Calculated properties

gallium monosulfide, 2D form
functional: PBE
ionisation energy: 6.2 eV

tetragonal TaGe [I-4m2]
functional: PET-OMat-S (machine-learned potential)
average volume per atom: 18 Å^3/atom

hexagonal CaZrAg2Pb2 [P-62m], at 6 gigapascals
functional: PBE
volumetric strain: -7.649 %

w-indium mononitride, (10-10) in-plane biaxial strain of -0.75%
functional: PET-OMat-S (machine-learned potential)
remark: without LO-TO splitting
highest Γ-point phonon frequency: 545 cm-1
lab value: InN (F-43m): highest zone-centre phonon = 457 cm⁻¹ (film, Raman scattering)

orthorhombic YbScSi2 [Amm2], +1.5% biaxial strain in (100), no Poisson relaxation
functional: PBE
mean in-plane stress σ∥ (positive = tensile): 2.449 GPa

monoclinic SnPtS4 [P2/m]
functional: PBE+D3(BJ)
remark: doubtful
static relative permittivity: 17

CsCl-type caesium fluoride [Pm-3m]
functional: PBE
average volume per atom: 24 Å^3/atom
lab value: CsF (Fm-3m): volume = 27.11 Å³/atom (diffraction)

CaCdZn2O4 [Amm2]
functional: vdW-DF-C09
average volume per atom: 15 Å^3/atom

InGaTe2, 2D form
functional: PBE
theoretical minimum direct band gap: 1.542 eV

In2Al3P2As3 [Imm2]
functional: revTPSS
hole effective mass (harmonic mean over directions): 0.221 m₀

monoclinic Al6P4SbAs [Cm]
functional: r²SCAN
average volume per atom: 22 Å^3/atom

cubic titanium disilicide [Fm-3m]
functional: PBE
mass density: 3.291 g/cc
average distance from each atom to its closest neighbor: 2.574 Å
a-axis length: 5.944 Å
mean Ti-site bond distance (CN = 8): 2.574 Å
lab value: TiSi2 (orthorhombic, Fddd): density = 4.13 g/cm³ (X-ray density)

cubic SnSi3Ge4 [P-43m]
functional: GW (G₀W₀@PBE)
theoretical band-gap energy: 0.7 eV

monoclinic SnPdTe2S2 [P2/m]
functional: r²SCAN
density of states within about 0.2 eV of the Fermi energy: 0.192 states/eV per atom

AgAu2 [Immm], -3% biaxial strain in the (001) plane
functional: EAM (force field)
lowest zone-center optical phonon frequency (negative if imaginary): 76.75 cm-1

L12 PtFe3 [Pm-3m]
functional: PW91
net spin moment: 2.1 μB/atom
lab value: saturation moment per atom = 2.2 μB (Cu3Au (L1_2) type, ordered, extrapolated to 0 K, magnetization)

CoSn2 [I4/mcm], +1.5% biaxial strain in the (001) plane
functional: PBEsol
a-axis length: 6.372 Å
c-axis lattice parameter: 5.352 Å
mass density: 9.057 g/cc
average distance from each atom to its closest neighbor: 2.710 Å
shortest Co nearest-neighbour distance: 2.676 Å
longest Co–neighbour distance in the first coordination sphere: 2.727 Å
lab value: unstrained CoSn2 (I4/mcm): a = 6.364, c = 5.452 Å (single crystal, 300 K, synchrotron single-crystal X-ray diffraction)

tetragonal LiLaSn2O6 [I-42m]
functional: MACE-MPA-0 (machine-learned potential)
average volume per atom: 13 Å^3/atom

rhombohedral sodium metatantalate [R-3]
functional: PBE
electron effective mass m*: 2.07 m₀

monoclinic zinc germanium dinitride [P21/c], (001) in-plane biaxial strain of -1.5%
functional: PBEsol
longest Zn–neighbour distance in the first coordination sphere: 2.051 Å
out-of-plane strain normal to (001): 1.110 %

orthorhombic WMo3S8 [Pmm2], (010) in-plane biaxial strain of +0.75%
functional: rev-vdW-DF2
average volume per atom: 18 Å^3/atom

hexagonal ZnSn3 [P63/mmc]
functional: RPBE
theoretical band-gap energy: 0.0 eV

WSO6 [P4mm]
functional: PET-OMat-S (machine-learned potential)
remark: doubtful: it relaxed to a cell whose proportions differ from the given one's by over 8%
lowest zone-center optical phonon frequency (negative if imaginary): -154.5 cm-1

orthorhombic CdHgPCl [Pmm2], +2.4% biaxial strain in (010), no Poisson relaxation
functional: PBE+D3(BJ)
remark: doubtful
hole effective mass (harmonic mean over directions): 0.498 m₀

rutile HfO2 [P42/mnm]
functional: PBEsol
theoretical band-gap energy: 3.9 eV
lab value: HfO2 (monoclinic, P21/c): band gap = 5.8 eV

cubic LuTmIn2 [Fm-3m]
functional: PBE
density of states within about 0.2 eV of the Fermi energy: 2.458 states/eV per atom
Fermi velocity averaged over the Fermi surface: 1.516 10⁵ m/s
spin polarisation of the electronic states near the Fermi level: -75.27 %
largest single-site spin moment (m_max): 1.249 Bohr magnetons

LaYAl2O6 [P-3m1]
functional: PBE
formation enthalpy: -3.2 eV/atom

orthorhombic Ba2SbNbO6 [Pmm2]
functional: rev-vdW-DF2
mass density: 6.404 g/cc
average distance from each atom to its closest neighbor: 2.209 Å
a-axis length: 4.225 Å
length of lattice vector b: 8.463 Å
c-axis lattice parameter: 4.245 Å
mean Ba-site bond distance (CN = 6): 2.960 Å

monoclinic cadmium metastannate [Cm]
functional: PBE0@PBE
theoretical minimum direct band gap: 2.364 eV
lab value: CdSnO3 (Pnma): band gap = 3.0 eV (powder)

trigonal Hf2Pt3S2Se8 [P-3m1]
functional: LDA
density of states within about 0.4 eV of the Fermi energy: 0.178 states/eV per atom

Fe3Pt2Ni3 [P4mm]
functional: LDA
remark: doubtful
density of states within about 0.2 eV of the Fermi energy: 0.986 states/eV per atom
spin polarisation of the electronic states near the Fermi level: -33.54 %

orthorhombic NaAgS [Pnma]
functional: HSE06+D3(BJ)
theoretical minimum direct band gap: 1.065 eV